| Formula | Space group | System | lab value | Functional | Remark | Result |
|---|---|---|---|---|---|---|
| InGaTe2 | I4/mcm | +1.2% (001) biaxial strain | - | GGA-PBE | - | energy relative to the unstrained structure 1.053 meV atom⁻¹; average in-plane normal stress (+ tensile, − compressive) 0.410 GPa |
| Hf2Nb2C3N | R3m | - | - | PET-MAD-S 1.6 (machine-learned potential) | - | elastic modulus C44 183.8 GPa |
| ScInO2Se | P2/m | at 10 GPa | - | GGA-PBEsol | - | a 4.063 Å; b 3.319 Å; lattice constant c 5.900 Å; ρ 5.950 g/cm³; nearest-neighbor distance averaged over all atoms 2.127 Å |
| ZrSn3Se8 | P-3m1 | -0.75% (0001) biaxial strain | - | rVV10 | - | energy relative to the unstrained structure 1.029 meV atom⁻¹; average in-plane normal stress (+ tensile, − compressive) -0.829 GPa |
| InAlO3 | R3c | - | - | PBE+D3(BJ) | - | average electron effective mass 0.27 m_e |
| BiSbS3 | Cm | - | - | DFT-LDA | - | theoretical minimum direct band gap 0.294 eV |
| coesite (silica) | - | +1.5% (001) biaxial strain | - | PET-OMat-S (machine-learned potential) | - | energy relative to the unstrained structure 3.438 meV atom⁻¹; average in-plane normal stress (+ tensile, − compressive) 3.094 GPa |
| gadolinium oxide | P-4m2 | - | - | SevenNet-l3i5 (machine-learned potential) | - | frequency of the lowest Γ-point optical mode (negative values denote imaginary frequencies) 79.25 cm⁻¹ |
| YBiTeSe | R3m | - | - | GGA-PBEsol | - | ΔEf -0.71 eV per atom |
| Y3TaO7 | Cmcm | -2% (001) biaxial strain | - | GGA-PBE | - | mh* (harmonic average over directions) 1.764 m_e; energy relative to the unstrained structure 10.07 meV atom⁻¹; average in-plane normal stress (+ tensile, − compressive) -5.896 GPa |
| Ga5Al2NAs6 | Cm | - | - | GFN1-xTB (tight binding) | doubtful | compression modulus 63 GPa |
| FeAu7 | I4/mmm | uniaxial strain ε = +1% along [110] | - | PET-OMat-S (machine-learned potential) | - | energy relative to the unstrained structure 0.106 meV atom⁻¹; σ (uniaxial, tension positive) 0.218 GPa |
| K2VCS | P-6m2 | - | - | BLYP | - | total magnetic moment per atom 0.31 μB/atom |
| calcite-type scandium borate | - | -2% (11-20) biaxial strain | unstrained ScBO3 (R-3c): a = 4.759, c = 15.321 Å; unstrained ScBO3 (calcite type, R-3c): density 3.45 g/cm³ | GGA-PBE | - | a 4.747 Å; lattice constant c 15.16 Å; ρ 3.436 g/cm³; nearest-neighbor distance averaged over all atoms 1.529 Å; d_min(B–first shell) 1.383 Å; maximum first-shell bond length around boron 1.387 Å |
| SnGe | R3m | - | - | GFN1-xTB (tight binding) | - | V/N 28.7 Å³/atom |
| indium monoselenide | - | free-standing 2D crystal, +1% in-plane biaxial strain | - | HSE06 hybrid DFT | - | ionization potential (IP) 6.40 eV |
| Cr2WHfN4 | P3m1 | - | - | GGA-PBEsol | doubtful | a 2.811 Å; lattice constant c 21.85 Å; ρ 11.60 g/cm³; nearest-neighbor distance averaged over all atoms 2.082 Å; d_min(Cr–first shell) 2.009 Å; maximum first-shell bond length around chromium 2.114 Å |
| gold(I) bromide | P42/ncm | - | - | LDA (VWN) | - | average electron effective mass 0.70 m_e |
| SrMnPt | Imma | - | - | SevenNet-0 (machine-learned potential) | not the ground state | shear modulus (VRH average) 22.83 GPa; Hill-averaged Young's modulus 61.80 GPa |
| WSSe | P-6m2 | - | WSSe (alloy, P63/mmc): optical gap 1.77 eV (1 layer, micro-photoluminescence peak) | optB88-vdW | - | theoretical minimum direct band gap 0.764 eV |
| Mg2HgZnS4 | Cm | - | - | GGA-PBEsol | - | mean distance between the Mg site and its first-shell neighbors 2.527 Å |
| rutile HfO2 | P42/mnm | -1% biaxial strain in the (001) plane | unstrained HfO2 (phase not stated): electronic permittivity 4 (refractive index squared) | GGA-PBE | - | frequency of the lowest Γ-point optical mode (negative values denote imaginary frequencies) 93.46 cm⁻¹; direction-averaged optical dielectric constant 4.658 |
| LaAgSb2 | P4/nmm | +2.4% biaxial strain in the (100) plane | - | GGA-PBEsol | doubtful | energy relative to the unstrained structure 10.18 meV atom⁻¹ |
| neodymium oxide | P-3m1 | +0.5% (0001) biaxial strain | - | GGA-PBEsol | - | total magnetic moment per atom 1.20 μB/atom |
| SiGe5N8 | Pm | uniaxial strain ε = +0.8% along [010] | - | GGA-PBE | - | a 8.020 Å; b 3.103 Å; lattice constant c 8.037 Å; ρ 4.819 g/cm³; nearest-neighbor distance averaged over all atoms 1.823 Å; d_min(N–first shell) 1.747 Å |
| HfGeO4 | R-3m | - | HfGeO4 (I41/a): volume 10.34 Å³/atom (diffraction) | SevenNet-l3i5 (machine-learned potential) | - | V/N 10.2 Å³/atom |
| Ge5Sn3 | P3m1 | -1% (11-20) biaxial strain | - | GFN1-xTB (tight binding) | - | energy relative to the unstrained structure 1.712 meV atom⁻¹; average in-plane normal stress (+ tensile, − compressive) -0.982 GPa |
| BaAlSiH | P3m1 | -1.6% (0001) biaxial strain | - | GGA-PBE | doubtful: it includes the strain energy of another functional's geometry | energy relative to the unstrained structure 8.865 meV atom⁻¹ |
| TiSiC2 | P3m1 | - | - | GGA-PBE | - | ΔEf -0.18 eV per atom |
| Lu2GaAlO6 | Cm | - | - | r2SCAN meta-GGA | - | V/N 11.7 Å³/atom |
| Fe5Ga3Al2 | C2/m | - | - | MACE-MPA-0 (machine-learned potential) | - | V/N 12.7 Å³/atom |
| lithium bromide | P63/mmc | - | LiBr (rock salt, Fm-3m): Debye temperature 250.6 K (295 K, from elastic constants, Hill average of room-temperature elastic constants) | PET-OMAD-S+D3(BJ) (machine-learned potential) | - | elastic Debye temperature θD 288.1 K |